First-principles data

Crystal; Symmetry; Case; lab value; Functional; Remark; Result
yttrium hafnium boride YHf2B6; P6/mmm; -; -; mBEEF; -; calculated band gap 0.00 eV
barium zirconium tin oxide Ba2ZrSnO6; I4/m; -; -; GGA-PBEsol; without LO-TO splitting; highest zone-center phonon frequency 771 cm⁻¹
MoKCs2BrF5; I4mm; -1.5% biaxial strain in the (001) plane; -; CHGNet 0.3.0+D3(BJ) (machine-learned potential); without LO-TO splitting; highest zone-center phonon frequency 529 cm⁻¹
Ta-Pt-Ag compound Ta2PtAg3; R-3m; -; -; r²SCAN-L; -; density of states within about 0.2 eV of the Fermi level 1.291 states/eV per atom
NaCaBN2; I-4m2; -; -; PET-MAD-S 1.6 (machine-learned potential); without LO-TO splitting; highest zone-center phonon frequency 1628 cm⁻¹
In4SSe; C2/m; +2% biaxial strain in the (001) plane; -; HSE; -; volume 27.4 Å³ per atom
akimotoite (magnesium metasilicate); -; +4.5% shear strain between [11-20] and [0001]; -; GGA-PBEsol; -; lowest optical phonon at the zone centre (negative if imaginary) 270.7 cm⁻¹
Mg4Sr4Si3Ge; Pm; -; -; r²SCAN; doubtful: the gap is so narrow that the bands may be inverted; hole mass (harmonic mean over directions) 0.249 m_e
Sc-Rh-Pt compound ScRhPt2; P4/mmm; -; -; PBEsol+DMFT; -; "largest lasting moment of a d shell in the paramagnet 0.116 μB; largest instantaneous moment of a d shell 1.216 μB; mass enhancement of the quasiparticles 1.077"
Ca-Zn-Al compound CaZnAl6; P4/mmm; -; -; r²SCAN; -; formation energy -0.12 eV per atom
Al3B2As4Sb; R3m; -; -; r²SCAN; without LO-TO splitting; highest zone-center phonon frequency 648 cm⁻¹
Na4AuIBrCl; P2/m; +1.6% uniaxial strain along [001], other dimensions held; -; PBE0; -; calculated band gap 3.50 eV
Ga5N3P2; R-3m; -; -; r²SCAN; -; "density 6.215 g/cm³; mean distance to the nearest neighbour 2.255 Å; lattice constant a 3.168 Å; lattice constant c 41.73 Å; mean distance from the Ga site to its first shell of neighbours 2.251 Å"
CsRb2Na3As2; R-3m; -; -; HSE; -; volume 38.5 Å³ per atom
SbAsO4; I41/a; -; -; GGA-PBEsol; -; mean electron effective mass 0.59 electron masses
K-Rb-Ag-Bi compound K3RbAg2Bi2; Pm; -; -; LC-ωPBE; -; volume 36.3 Å³ per atom
yttrium nickel boride YNiB2; Amm2; +0.75% uniaxial strain along [100]; -; r²SCAN; -; volume 13.7 Å³ per atom
Ti-Au-Al compound TiAu2Al; Fm-3m; on the lattice of TiAu2In; -; r²SCAN; -; mean Fermi velocity 4.362 10⁵ m/s
GaIn3Se2S2; R3m; +2% biaxial strain in the (0001) plane, other dimensions held; -; N12-SX; -; calculated band gap 1.26 eV
scandium indium nitride Sc2InN3; P-3m1; +0.5% uniaxial strain along [0001]; -; DFT-LDA; -; volume 11.3 Å³ per atom
KTlI2; R3m; -; -; HSE; -; formation energy -1.23 eV per atom
CSi3; Cmcm; -; -; DFT-LDA; -; density of states within about 0.2 eV of the Fermi level 0.116 states/eV per atom
zirconium vanadium bromide ZrVBr6; P-31m; at 1.5 GPa; -; LDA+U; -; net magnetic moment 0.00 μB per atom
TaMoVCrC2; P4mm; -; -; optB88-vdW; -; volume 11.6 Å³ per atom
hexagonal GaTe; P63/mmc; +2.4% uniaxial strain along [1-100]; unstrained GaTe (C2/m): volume = 29.94 Å³/atom (diffraction); r²SCAN+D3(BJ); -; volume 30.9 Å³ per atom
SnPb3Se3Te; R3m; -2% biaxial strain in the (0001) plane; -; r²SCAN; -; "energy relative to the unstrained cell 5.145 meV/atom; mean in-plane stress, positive in tension -1.411 GPa"
V4Se4Br3Cl; Cm; -; -; r²SCAN+D3(BJ); -; "hole mass (harmonic mean over directions) 1.330 m_e; shear modulus (Hill average) 20.61 GPa; Young's modulus (Hill average) 50.93 GPa; highest zone-centre vibration of the computed cell 336.1 cm⁻¹; largest spin moment on one atom 1.967 μB; Poisson's ratio (Hill average) 0.236"
Gd-Ir-Pt compound GdIr3Pt2; Cmmm; -; -; r²SCAN; -; "density of states within about 0.4 eV of the Fermi level 0.741 states/eV per atom; spin polarisation near the Fermi level 2.51 %; largest spin moment on one atom 7.057 μB"
Zr-Cu-Ag compound ZrCuAg; P4/nmm; -; -; HSE; -; bulk modulus 106 GPa
GaRbPH; P3m1; -; -; r²SCAN; -; calculated band gap 2.09 eV
Sn2HgZnP3Sb; P1; -; -; PBE0; -; calculated smallest direct gap 1.225 eV
ZrHfGe2O8; Cm; on the lattice of HfTiGe2O8; -; r²SCAN; without LO-TO splitting; highest zone-center phonon frequency 853 cm⁻¹